With PBEsol, we obtain for berlinite AlPO₄ (space group #152) a calculated Eg of 5.48 eV. In experiments on AlPO4 (phase not stated), the optical gap is 8.1 eV. With PBE0@PBE, we obtain for HfSiO₄ (space group #65) (at 6 GPa) a calculated Eg of 4.48 eV. Measurements on HfSiO4 (amorphous) at ambient pressure find a band gap of 6.0 eV. With r2SCAN, we obtain for the tin tungsten selenide SnWSe₄ (space group #10) (at 2 GPa) a calculated Eg of 0.00 eV. With HSE06@PBE, we obtain for y-Y₂Si₂O₇ a calculated Eg of 6.94 eV. With rev-vdW-DF2, we obtain for GeBi₂Sb₂Te₇ (space group #164) a calculated Eg of 0.25 eV. With HSEsol, we obtain for the copper gallium oxide CuGaO₂ (space group #156) a calculated Eg of 0.00 eV. In experiments on CuGaO2 (Pna21), the optical gap is 1.47 eV (at an unstated temperature, by diffuse reflectance, on a powder). Calculations on the calcium chloride CaCl₂ (space group #225) with HSE06@PBE yield a calculated Eg of 6.41 eV. Measurements on CaCl2 (Pnnm) find a band gap of 10.5 eV (single crystal, XPS and quantum yield). With revTPSS, we obtain for Pt₄Ni₄Ge₃Sn₅ (space group #6) a calculated Eg of 0.00 eV.